Calculated properties

At the LDA level, the (110) surface plane of zincblende SiGe (6.0 Å thick hydrogen-passivated film) shows an electron affinity of 2.99 eV.
At the GGA-PBE level, an isolated sheet of Ge2PBr (space group Pmn21, No. 31) (1-layer slab) shows an electron affinity of 4.14 eV.
According to LDA, an isolated sheet of Sn3SSe3Te2 (remark: doubtful) has an electron affinity of 5.57 eV.
At the vdW-DF-cx level, the (001) surface of NaSbO2 (space group C2/c) (6.6 Å film) shows an electron affinity of 3.03 eV.
At the GGA-PBE level, the (010) surface plane of Rb2Cs2Se3S3 (space group Cm, No. 8) (slab thickness = 15.9 Å) shows an electron affinity of 3.38 eV.
Experiment gives InN (P63mc) an electron affinity of 5.8 eV. According to r²SCAN+D3(BJ), the (110) surface plane of cubic indium mononitride (slab thickness = 5.3 Å) has an electron affinity of 4.52 eV.
According to revPBE+D3(BJ), the (010) surface of BeZn2S2Se (space group Imm2) (5.6 Å film) has an electron affinity of 3.18 eV.
At the PBEsol+D3(BJ) level, the (110) surface plane of chalcopyrite magnesium silicon arsenide (slab thickness = 10.5 Å) shows an electron affinity of 4.28 eV.
At the HSE level, a neutral germanium vacancy defect in a sheet of GeSb2Se2Te2 (simulation box of 28 atoms) (remark: doubtful) shows an electron affinity of 5.27 eV.
Experimentally, InSb (F-43m) has an electron affinity of 4.6 eV. At the HSE06+D3(BJ) level, the (10-10) surface plane of wurtzite indium monoantimonide (space group P63mc, No. 186) (slab thickness = 15.9 Å) shows an electron affinity of 3.83 eV.
At the r²SCAN+D3(BJ) level, an isolated sheet of In2Ga4SeS5 (space group Cm, No. 8) (2-layer) (remark: doubtful) shows an electron affinity of 4.01 eV.
According to WC, an isolated sheet of PbS (lead monosulfide) has an electron affinity of 2.88 eV.
At the HSE06@PBE level, the (11-20) surface plane of InAlSb2 (space group R3m, No. 160) (slab thickness = 4.5 Å) shows an electron affinity of 3.53 eV.
In the lab, CsI (Pm-3m) shows an electron affinity of 0.1 eV. According to PBE+D3(BJ), the (110) surface plane of CsCl-type caesium iodide (space group Pm-3m, No. 221) (slab thickness = 12.7 Å) has an electron affinity of 1.42 eV.
According to r²SCAN, Br substituting for I in a sheet of ZnI2 (1 in 24) has an electron affinity of 3.05 eV.
According to PBE+D3, the (001) surface plane of barite-type KO4Cl (slab thickness = 3.7 Å) has an electron affinity of 1.83 eV.
At the HSE06@PBE level, the (010) surface plane of AlB3N3P (space group Cm, No. 8) (slab thickness = 5.6 Å) shows an electron affinity of 3.19 eV.
According to vdW-DF-C09, an isolated sheet of W2S3Se (space group Pm, No. 6) (1-layer slab) (remark: doubtful) has an electron affinity of 3.77 eV.
At the GGA-PBEsol level, the (010) surface of In2AlP3 (space group Imm2) (12.2 Å film) shows an electron affinity of 4.07 eV.
Measurements on HfO2 (phase not stated) find an electron affinity of 2.7 eV. According to r²SCAN, the (100) surface plane of t-hafnium(IV) oxide (slab thickness = 9.0 Å) has an electron affinity of 1.69 eV.
According to RPBE+D3, the (101) surface plane of KInTe2 (space group I4/mcm, No. 140) (slab thickness = 5.7 Å) has an electron affinity of 2.53 eV.
According to PBE0@PBE, the (100) surface of matlockite-type SrFBr (space group P4/nmm) (8.3 Å film) has an electron affinity of 1.12 eV.
At the GGA-PBEsol level, the (010) surface plane of Cu2GeSe3 (copper germanium selenide) (space group Cc, No. 9) (slab thickness = 11.8 Å) shows an electron affinity of 4.75 eV.
At the r²SCAN level, the (11-20) surface plane of GaAl2As3 (space group P3m1, No. 156) (slab thickness = 4.0 Å) shows an electron affinity of 3.61 eV.
Experiment gives the (110) surface of GaP (F-43m) an electron affinity of 3.74 eV ((110) face, photoemission ionisation energy less the band gap). According to GGA-PBEsol, the (110) surface of zinc-blende GaP (space group F-43m) (9.6 Å film) has an electron affinity of 4.46 eV.
According to GGA-PBEsol, the (010) surface plane of Zn2SSe (space group Cm, No. 8) (slab thickness = 7.8 Å) has an electron affinity of 3.60 eV.
Experimentally, GaN (P63mc) has an electron affinity of 4.1 eV (n-type). According to HSE06@PBE, the (110) surface of zinc-blende GaN (space group F-43m) (11.1 Å film) has an electron affinity of 3.84 eV.
Measurements on ZnS (zincblende, F-43m) find an electron affinity of 3.9 eV. According to r²SCAN, the (10-10) surface plane of wurtzite zinc monosulfide (slab thickness = 9.8 Å) has an electron affinity of 3.38 eV.
According to GGA-PBEsol, the (11-20) surface plane of In4NPAs2 (space group R3m, No. 160) (slab thickness = 6.1 Å) has an electron affinity of 4.47 eV.
According to AM05, the (11-20) surface plane of In2NAs (space group P3m1, No. 156) (slab thickness = 5.8 Å) has an electron affinity of 4.35 eV.
According to HSE06@PBE, the (010) surface plane of InAlN2 (space group Pmc21, No. 26) (slab thickness = 17.4 Å) has an electron affinity of 3.97 eV.
As measured, BN (cubic, F-43m) has an electron affinity of -0.3 eV. According to rev-vdW-DF2, an isolated sheet of BN (boron nitride) (space group P-6m2, No. 187) (2-layer) (remark: doubtful) has an electron affinity of 1.56 eV.